First-principles data

Crystal, Symmetry, System, experiment, Method, V/N [Å³/atom]
wurtzite cadmium(II) oxide, P6₃mc, Cmc21 symmetry before relaxation, CdO (Fm-3m): volume = 12.95 Å³/atom (diffraction), vdW-DF3-opt2, 16.6
Sc₃CPb, Pm3̄m, -, -, PET-OMAD-S (machine-learned potential), 18.3
ZnCd₅Te₆, R3, -, -, GGA-PBEsol, 33.0
NaLaIn₂Cl₆, R3, -, -, rev-vdW-DF2, 30.7
Sr₃PbS, Pm3̄m, -, -, r²SCAN, 36.5
Ca₂SSe, R3m, -, -, r²SCAN, 25.0
Ba2AgSb, R3m, -, -, SCAN, 43.9
BeHgS₂, P4̄m2, -, -, PET-OMAD-S (machine-learned potential), 19.0